Simulation summary

tetragonal KMnS2 (I-42d) by DFT-PBE -> volume 24.3 Å³ per atom
rhombohedral EuZr2NbN4 (R-3m) by DFT-r2SCAN -> formation energy -1.63 eV per atom
hexagonal SrCdSn (P63mc) by DFT-r2SCAN -> density 6.03 g/cm³, cohesive energy 2.67 eV/atom, states at Fermi level 0.051 per eV per atom
YOI (P4/nmm) by DD-RSH-CAM with spin-orbit coupling -> computed band gap 4.85 eV
cubic TbGaF6 (Fm-3m) by DFT-PBE -> density 4.07 g/cm³
monoclinic CsAlAs2S5 (C2) by r2SCAN+rVV10 -> density 3.10 g/cm³, energy above competing phases 12 meV/atom, cohesive energy 3.67 eV/atom
PbHgF6 (R-3) by DFT-r2SCAN -> computed band gap 1.90 eV
triclinic Tl3SbS4 (P-1) by DFT-PBE -> density 5.68 g/cm³, energy above competing phases 4 meV/atom, cohesive energy 2.92 eV/atom; vs experiment: Tl3SbS4 (P1): density = 6.45 g/cm³ (X-ray density, X-ray diffraction)
tetragonal CaBi2O4Br (P4/mmm) by DFT-r2SCAN -> density 7.10 g/cm³, cohesive energy 4.08 eV/atom, states at Fermi level 0.51 per eV per atom
cubic Mg3CoNi2 (Fd-3m) by DFT-r2SCAN -> magnetic moment 0.00 μB per atom
tetragonal MgIn2S4 (I-4) by DFT-PBE -> formation energy -0.81 eV per atom
monoclinic CdFeMo2O8 (P2) by r2SCAN+U -> density 5.71 g/cm³, energy above competing phases 22 meV/atom
orthorhombic UGe2 (Cmcm), no spin by DFT-r2SCAN -> density 10.49 g/cm³, cohesive energy 4.52 eV/atom, states at Fermi level 1.791 per eV per atom
monoclinic V2O3(OH) (P21/m) by r2SCAN+U -> formation energy -2.19 eV per atom
tetragonal LaScGe (I4/mmm) by DFT-r2SCAN -> density 5.45 g/cm³, energy above competing phases -39 meV/atom, states at Fermi level 0.51 per eV per atom
NaSrFeIrO6 (R3) by r2SCAN+U -> volume 13.0 Å³ per atom
TlPrHgTe3 (Pnma) by r2SCAN+rVV10 -> bulk modulus 27 GPa
CsMgSb (P63/mmc) by HSEsol -> computed band gap 1.43 eV
LaFe4P12 (Im-3) by DFT-r2SCAN -> computed band gap 0.00 eV; vs experiment: band gap = 0 eV (a metal, no gap)
rhombohedral Sc3AlO6 (R-3) by DFT-r2SCAN -> volume 11.0 Å³ per atom
hexagonal WOs2Rh2 (P63/mmc) by DFT-r2SCAN -> shear modulus 164 GPa, Young's modulus 425 GPa
orthorhombic Tl2Cu3FeSe4 (Cmme) by DFT-r2SCAN -> formation energy -0.36 eV per atom
hexagonal LiSrP (P63/mmc) by HSEsol -> volume 21.5 Å³ per atom
monoclinic LiCrF3 (Cc) by r2SCAN+U -> computed band gap 1.95 eV